Simulation summary

According to PBE+U, the lithium silver nickel fluoride LiAgNiF4 in P4122, tetragonal has a cell parameter a of 6.412 angstrom and a lattice constant c of 8.989 angstrom. According to PBEsol, tetragonal lead titanate (+1.5% equibiaxial strain in (001)) has a theoretical direct band gap of 1.897 eV. At the Stillinger-Weber (force field) level, wurtzite cadmium telluride (-1% equibiaxial strain in (0001)) shows a volume of 33.5 Å³ per atom. When unstrained CdTe (F-43m) is measured, the volume is 34.01 Å³/atom (diffraction). According to PET-OMAD-S (machine-learned potential), the platinum nickel telluride PtNiTe2 in R3m, rhombohedral (+1.6% equibiaxial strain in (0001)) has a total energy per atom referenced to zero strain of 5.419 meV/atom and an average of the two in-plane principal stresses (tension taken as positive) of 2.605 GPa. According to PET-OMat-S (machine-learned potential), the indium lithium oxide InLi3O2 in R-3m, rhombohedral (at p = 7.5 GPa) (remark: without LO-TO splitting) has a maximum zone-center phonon frequency (no LO-TO splitting) of 887 cm^-1. According to revPBE, the indium aluminum phosphide InAl5P6 in Cm, monoclinic (uniaxial [010] strain of -3%, laterally clamped) has a theoretical band-gap energy of 1.61 eV. According to PBE, the iron palladium arsenide Fe2PdAs in I-4, tetragonal has a volume of 13.8 Å³ per atom. According to BLYP, InGaAl2Se6 in R3 (remark: doubtful) has a near-Fermi-level density of states (DOS, window half-width ≈ 0.2 eV) of 0.013 states/eV per atom. According to PBE, InGaTe2 in I4/mcm (at 4 GPa, started as I4/mcm) has a H − H(I222) of -43.11 meV/atom. According to PET-OMat-S+D3(BJ) (machine-learned potential), Ga1 In3 Se3 Te1 in P3m1, trigonal has a Hill shear modulus of 14.06 GPa, a Hill Young's modulus EH of 36.06 GPa, an elastic constant C11 of 61.75 GPa, an elastic constant C12 of 21.84 GPa, an elastic constant C13 of 12.93 GPa and an elastic constant C33 of 39.08 GPa. At the PBEsol level, C1 N1 Nb2 in R-3m, rhombohedral (-1.5% equibiaxial strain in (10-10)) shows a cell parameter a of 3.142 angstrom, a lattice constant c of 15.10 angstrom, a D_calc of 8.281 g/cm3, an average nearest-neighbour interatomic distance of 2.170 angstrom, a distance from nitrogen to the closest atom in its first coordination shell of 2.239 angstrom and a distance from N to its farthest first-shell neighbor of 2.260 angstrom. According to PBE+U, NaMn3Co4O12 in Im-3 has a net magnetization of 0.90 μ_B/atom. According to PBE, Ba2NaOsO6 in Fm-3m has a net magnetization of 0.06 μ_B/atom. Experimentally, Ba2NaOsO6 (Fm-3m) has a saturation moment per atom of 0.02 μB (double perovskite). At the PBE level, ordered CdSe0.5Te0.5 in P3m1, trigonal shows a theoretical band-gap energy of 0.25 eV. According to PET-OMat-S (machine-learned potential), Nb1 Se2 Te2 W1 in P3m1, trigonal (remark: doubtful: it includes the strain energy of another functional's geometry) has a heat of formation of -0.43 eV per atom. According to RPBE, hafnium nitride in P63/mmc, hexagonal has a near-Fermi-level density of states (DOS, window half-width ≈ 0.2 eV) of 0.266 states/eV per atom.